At the DFT-PBEsol level, Cd2CaLi2Te4 [C2/m] shows a hole effective mass (harmonic mean over directions) of 0.415 m_0.

At the DFT-PBEsol level, LiAsN2 [I-42d] shows an average volume per atom of 10.9 Å³ per atom.

According to rev-vdW-DF2, Ga4AlAs2N3 [P1] has a calculated band gap of 0.84 eV.

According to DFT-PBEsol, CdHgZn3Se5 [R3m] (remark: without LO-TO splitting) has a highest Γ-point phonon frequency of 232 1/cm.

According to MACE-MPA-0+D3(BJ) (machine-learned potential), SrTe2O6 [R3] has a G_VRH of 13.52 GPa, a polycrystalline Young's modulus (Hill) of 37.31 GPa, an elastic constant C11 of 74.87 GPa, an elastic constant C12 of 62.80 GPa, an elastic constant C13 of 25.62 GPa and an elastic constant C33 of 88.56 GPa.

At the r²SCAN+D3(BJ) level, 4H-SnS2 [P63mc] ([1-100]–[11-20] shear strain: +2.25%) (remark: without LO-TO splitting) shows a highest Γ-point phonon frequency of 363 1/cm. Experimentally, unstrained SnS2 (P-3m1) has a highest zone-centre phonon of 339 cm⁻¹ (single crystal, room-temperature far-infrared reflectivity).

According to PET-OMat-S (machine-learned potential), Co2IrNb [P4/mmm] (-1.6% (110) biaxial strain) has an average volume per atom of 12.9 Å³ per atom.

According to DFT-HSE06, Al3ScInN5 [R3m] ([0001] axis strained uniaxially by -1.2%) has a calculated band gap of 2.85 eV.

At the SG4 level, TaSrN2 [R-3m] shows an average volume per atom of 12.9 Å³ per atom.

According to PET-OMAD-S (machine-learned potential), Al2InTi3 [P4/mmm] has an average volume per atom of 16.7 Å³ per atom.

At the PET-MAD-S 1.6 (machine-learned potential) level, VTa2Si2C5 [P3m1] shows a bulk modulus of 217 GPa.

At the DFT-PBEsol level, Ga2CoNb [P4/mmm] ([100] axis strained uniaxially by -3%) shows a lowest zone-center optical phonon frequency (negative if imaginary) of 122.0 1/cm.

At the DFT-r2SCAN level, Cr3N [P6322] (-3% (0001) biaxial strain) (remark: without LO-TO splitting) shows a highest Γ-point phonon frequency of 729 1/cm.

At the PBE0 level, Cd2Hg3S2Te3 [R3m] shows a calculated minimum direct band gap of 0.391 eV.

At the DFT-r2SCAN level, InV3 [Pm-3n] (keeping the Ta3In lattice) shows an electronic DOS in a window of about ±0.2 eV centered on the Fermi energy of 1.278 states/eV per atom, a spin polarization around the Fermi energy of -11.03 % and a maximum atom-resolved spin moment of 0.904 μ_B.

At the DFT-HSE06 level, AuAlO2 [P63/mmc] (on the lattice of AuRhO2) shows a calculated band gap of 1.80 eV.